Q: What does SevenNet-0 (machine-learned potential) give for hexagonal C2HfSi [P6_3mc]?
A: The elastic constant C44 is 59.46 GPa.

Task: estimate the PBEsol result for LaCuOSe [P4/nmm] (-1% biaxial strain in the (110) plane).
Answer: strain along the (110) plane normal 0.829 %

Q: What does PBEsol give for infinite-layer CuO2Sr?
A: The θ_D from elastic constants is 486.9 K.

Task: estimate the PBEsol result for CoPd3Ge2Si2 [P4mm].
Answer: ΔE_f -0.4 eV atom⁻¹

Task: estimate the PET-OMat-S (machine-learned potential) result for tetragonal In2GaAl3P6 (indium gallium aluminum phosphide) [P-4m2] (-1% (110) biaxial strain).
Answer: strain-induced change in total energy 1.554 meV per atom and average of the two in-plane principal stresses (tension taken as positive) -1.128 GPa

Task: estimate the HSE06@PBE result for low kalsilite (AlKO4Si) (+1% (0001) biaxial strain).
Answer: computed E_g 6.2 eV

Task: estimate the PBEsol result for a freestanding sheet of SSe3Zr2.
Answer: ΔE_f -1.4 eV atom⁻¹

Q: What does revPBE give for B2 ClCs (+0.5% (001) biaxial strain) (remark: without LO-TO splitting)?
A: The highest-frequency Γ mode without LO–TO splitting is 66 cm-1.
As measured, ClCs (Pm-3m) has a highest zone-centre phonon of 101 cm⁻¹ (film, far-infrared transmission).

Task: estimate the PBEsol result for hexagonal Au-Ni-In compound AuNi4In3 [P-6m2] (under 5 GPa).
Answer: V/N 16 A^3/atom

Q: What does PW91 give for tetragonal Na2TaNbO6 (sodium tantalum niobium oxide) [P4/mmm] (remark: doubtful)?
A: The effective mass of electrons is 0.42 m0.

Q: What does PBEsol give for cubic Ba2ZrSnO6 (barium zirconium tin oxide) [Fm-3m]?
A: The density ρ is 6.742 g/cm3, the mean nearest-neighbour distance is 2.244 Å, the a is 8.301 Å and the mean distance between the barium site and the 4 closest atoms is 2.935 Å.

Task: estimate the PBE result for orthorhombic KNa2AuO2 (potassium sodium gold oxide) [Imm2].
Answer: computed minimum direct energy gap 0.228 eV